Simulation summary

## O1 Sc2 Sn1 (R-3m, no. 166)
GGA-PBEsol results
computed band gap: 0.00 eV

## beta-InSe, ε_[11-20] = -0.5%, uniaxial
HSE06+D3 results
computed band gap: 1.31 eV
experimental value: InSe (P63/mmc): band gap 1.34 eV (as the energy of the lowest free exciton, at 17 K, by optical absorption, on a single crystal)

## C2H2O4 (P21/c), at 1 GPa
PBEsol+D3(BJ) results
computed band gap: 3.18 eV

## HBr phase III (Cmc21), at 1 GPa
HSE06+D3 results
computed band gap: 6.00 eV

## TiPtNiZn (I-4m2), -2.25% uniaxial strain along [100]
HSE06 hybrid DFT results
computed band gap: 0.00 eV

## Ba1 In2 Mg1 (Fm-3m, no. 225), in the unit cell of CaMgIn₂
vdW-DF-cx results
computed band gap: 0.00 eV

## Cu1 O3 V1 (Cm, no. 8)
HSE06 hybrid DFT results
computed band gap: 1.97 eV

## MgCdGe2BiAs3 (P1)
GGA-PBEsol results
computed band gap: 0.00 eV

## P4 Si3 (P31c, no. 159)
HSE06 hybrid DFT results
computed band gap: 1.44 eV

## Mg2 O4 Zr1 (C2/m, no. 12)
r2SCANh results
computed band gap: 5.33 eV

## S3 Se3 Sn2 Zr1 (P3m1, no. 156), ε_[11-20] = +1.5%, uniaxial
HSE06+D3(BJ) results
computed band gap: 1.23 eV

## zinc blende ZnSe
TPSSh results
computed band gap: 2.18 eV
experimental value: band gap 2.7 eV (zincblende, 298 K)

## cubic Mg₂Si
r2SCAN meta-GGA results
computed band gap: 0.44 eV
experimental value: band gap 0.77 eV (cubic)

## Ca1 Ni2 Ti1 (P4/mmm, no. 123)
HSE12 results
computed band gap: 0.00 eV

## Ca2AlGaO5 (Cm)
MN15 results
computed band gap: 6.46 eV

## Ga1 I4 Na1 Rb2 (P2/m, no. 10), pressurized to 2 GPa
r2SCAN+SOC results
computed band gap: 3.17 eV